DFT results

compound & symmetry & case & theory & remark & result & experiment \\
\hline
TiFeRuO5 & P-1 & - & PBE+U & - & net spin moment 0.25 μB/atom & - \\
TiVO3 & R-3 & -2% biaxial strain in the (0001) plane & PBE & not the ground state & lattice parameter a 4.937 angstrom; c lattice constant 14.36 angstrom; mass density 4.826 g/cm3; average distance from each atom to its closest neighbor 1.977 angstrom; shortest Ti nearest-neighbour distance 1.967 angstrom; maximum first-shell Ti–neighbour separation r_max 2.073 angstrom & - \\
In2GaAlO6 & Cm & +2.25% shear strain between [100] and [010] & optB88-vdW & doubtful & mh* (harmonic average over directions) 2.616 m₀ & - \\
CoNiGeSi & Pmn2_1 & - & PBEsol & - & near-Fermi-level density of states (DOS, window half-width ≈ 0.2 eV) 0.348 states/eV per atom & - \\
rock-salt tin monophosphide & - & - & PBE & - & near-Fermi-level density of states (DOS, window half-width ≈ 0.2 eV) 0.340 states/eV per atom; average band velocity magnitude at EF 13.21 10⁵ m/s & - \\
In4N3Cl3 & Cm & +1% biaxial strain in the (001) plane, other dimensions held & r2SCAN & - & theoretical energy band gap 0.28 eV & - \\
MgZn2O3 & P3m1 & -3% biaxial strain in the (0001) plane & rigid-ion Morse (force field) & - & E(ε) − E(0) 12.59 meV/atom; average in-plane stress (σxx + σyy)/2 (tensile > 0) -6.002 GPa & - \\
Li3BiFe2O6 & C2/m & - & r2SCAN & - & net spin moment 0.00 μB/atom & - \\
ordered In0.5Al0.5N & Pna2_1 & +2% uniaxial strain along [010], other dimensions held & PBE & - & mh* (harmonic average over directions) 0.491 m₀; E(ε) − E(0) 4.124 meV/atom; axial stress under uniaxial loading (tensile positive) 5.188 GPa & - \\
Sn2Ge2Se3Te & Pm & - & rev-vdW-DF2 & - & formation energy from the elements -0.28 eV/atom & - \\
Be3AlPBi2 & P-6m2 & - & PBE & - & V/N 20.1 Å³/atom & - \\
B2 cesium chloride & - & +1.5% biaxial strain in the (110) plane, other dimensions held & PET-OMAD-S+D3(BJ) (machine-learned potential) & - & E(ε) − E(0) 2.198 meV/atom; average in-plane stress (σxx + σyy)/2 (tensile > 0) 0.706 GPa & - \\
HfZrGe2O8 & I-4 & +3% biaxial strain in the (001) plane & HSE06@PBE & - & theoretical direct band gap 5.461 eV & - \\
wurtzite BeTe & P63mc & -0.75% uniaxial strain along [11-20] & PBEsol & - & total (electronic + ionic) dielectric constant 8.4 & - \\
ZrSi4C5 & I-4 & - & PBEsol & - & theoretical direct band gap 1.927 eV & - \\
InLiO & P4/mmm & - & LDA & - & lattice parameter a 2.932 angstrom; c lattice constant 4.424 angstrom; mass density 6.017 g/cm3; average distance from each atom to its closest neighbor 2.119 angstrom & - \\
L12 Ni3Fe & Pm-3m & - & r2SCAN & doubtful: it includes the strain energy of another functional's geometry & total energy with respect to the R-3m structure -119.5 meV/atom & - \\
AlTa2C3 & Cmcm & - & PBEsol & - & mass density 11.13 g/cm3; average distance from each atom to its closest neighbor 2.162 angstrom; lattice parameter a 4.388 angstrom; lattice constant b 13.19 angstrom; c lattice constant 4.380 angstrom; average of the 6 shortest interatomic distances from the Al site 2.183 angstrom & - \\
SiTiN2F2 & Cmmm & on the lattice of SiGeN2F2 & LDA & - & near-Fermi-level density of states (DOS, window half-width ≈ 0.2 eV) 0.325 states/eV per atom; highest spin magnetic moment among all atomic sites 0.000 Bohr magnetons & - \\
W3MoSe8 & P-6m2 & +3% uniaxial strain along [11-20], other dimensions held & rev-vdW-DF2 & - & average distance from each atom to its closest neighbor 2.542 angstrom; shortest W nearest-neighbour distance 2.543 angstrom; maximum first-shell W–neighbour separation r_max 2.563 angstrom & - \\
Li2TaNbO6 & Cm & - & MACE-MPA-0 (machine-learned potential) & - & lowest optical phonon frequency at Γ (imaginary shown as negative) 32.66 cm⁻¹ & - \\
rock-salt lithium chloride & - & - & PBE & - & V/N 17.0 Å³/atom & volume 17.00 Å³/atom (diffraction) \\
CrSe2 & P63/mmc & -1% biaxial strain in the (0001) plane & rev-vdW-DF2 & - & E(ε) − E(0) 2.526 meV/atom; average in-plane stress (σxx + σyy)/2 (tensile > 0) -2.119 GPa & - \\
CrIn2O4 & Fd-3m & - & PBEsol & not the ground state; doubtful & near-Fermi-level density of states (DOS, window half-width ≈ 0.4 eV) 0.466 states/eV per atom & - \\